Calculated properties

Crystal	Space group	System	observed	Theory	Remark	Result
ZrNiLi2O4	C2/m	-1.6% uniaxial strain parallel to [010]	-	DFT (PBE)	-	atomic volume 10 Å^3/atom
ZnCdSSe	Cm	-	Cd0.5Zn0.5S0.5Se0.5 (wurtzite, P63mc): band gap = 2.43 eV (film, 300 K, optical transmission)	HSE06@PBE	-	calculated Eg (direct) 1.904 eV
CeLaRu4	F-43m	-	-	r²SCAN+rVV10	doubtful	electronic DOS in a window of about ±0.2 eV centered on the Fermi energy 0.869 states/eV per atom
ZrSiO4	Cmmm	-	-	SevenNet-l3i5 (machine-learned potential)	-	lowest optical-branch frequency at the BZ center (negative for an imaginary mode) 158.0 cm-1